Computed values

kesterite-type CZGeS was studied in r²SCAN, where its length of lattice vector a equals 5.309 Å and its c equals 10.533 Å. Experimentally, Cu2ZnGeS4 (I-4) has a = 5.343, c = 10.511 Å (295 K, neutron powder Rietveld refinement).
Within LC-ωPBE, CsBiGeS4 (space group P21/c) (on the r2SCAN+rVV10 structure) is found to have a theoretical band gap Eg of 7.0 eV. Experimentally, CsBiGeS4 (monoclinic) has a band gap of 2.28 eV.
RbY(TeO3)2 (space group #62) was studied in r2SCAN+D4, where its formation energy from the elements equals -2.1 eV per atom.
tetragonal CsPb2Br5 was studied in SCAN, where its bulk elastic modulus equals 16 GPa. In the lab, it shows a bulk modulus of 11.5 GPa (tetragonal layered, high-pressure diffraction).
Within r2SCAN+U+rVV10, scacchite (MnCl2) (space group R-3m) is found to have a formation energy from the elements of -1.6 eV per atom. Experiment gives MnCl2 (R-3m) a formation enthalpy of -473 kJ/mol (298 K).
Within revPBE+D3, potassium triniobate (space group #63) is found to have an average volume per atom of 15 Å³/atom. In the lab, it shows a volume of 14.91 Å³/atom (diffraction).
Within MS2, GaNb4S8 (space group F-43m) is found to have a spin moment of niobium of 0.00 μB.
neodymium(III) nitride (space group #225) (using the r²SCAN-relaxed structure) was studied in PBE0 (remark: 4f levels left out), where its theoretical band gap Eg equals 1.2 eV.
rock-salt CaO (space group Fm-3m) (on the r2SCAN structure) was studied in r2SCANh, where its theoretical band gap Eg equals 5.1 eV. As measured, CaO (Fm-3m) has a band gap of 7.0 eV (NaCl type, approximate value).
alpha-dysprosium sesquisulfide (using the r²SCAN-relaxed structure) was studied in CAM-B3LYP (remark: 4f levels left out), where its theoretical smallest direct gap equals 4.26 eV. Experimentally, it has a band gap of 1.77 eV (orthorhombic).
ErPdBi (space group F-43m) was studied in revPBE, where its length of lattice vector a equals 6.738 Å. Experimentally, it has a = 6.595 Å (300 K, powder X-ray diffraction).
Within GGA-PBE, δ-caesium lead iodide is found to have an average volume per atom of 48 Å³/atom. As measured, it has a volume of 47.46 Å³/atom (295 K, diffraction).
disodium trititanate (space group #11) was studied in r²SCAN, where its average volume per atom equals 12 Å³/atom. Experimentally, it has a volume of 12.16 Å³/atom (diffraction).
Within AM05, Cd4As2Br3 (space group #205) is found to have a formation energy from the elements of -0.5 eV per atom.
A15 Mo3Ga was studied in vdW-DF2, where its length of lattice vector a equals 5.074 Å. In the lab, it shows a = 4.943 Å (β-W type).
α-bismuth triselenide was studied in revTPSS, where its G (polycrystalline average) equals 14.3 GPa, its polycrystalline Young's modulus E equals 34.5 GPa, its isotropic Poisson ratio ν equals 0.204, its elastic stiffness constant C11 equals 69.5 GPa, its elastic stiffness constant C12 equals 19.1 GPa and its elastic stiffness constant C13 equals 8.7 GPa. Experimentally, Bi2Se3 (rhombohedral, R-3m) has a Young's modulus of 58.6 GPa (298 K, 360 nm polycrystalline (001)-oriented film on sapphire, nanoindentation).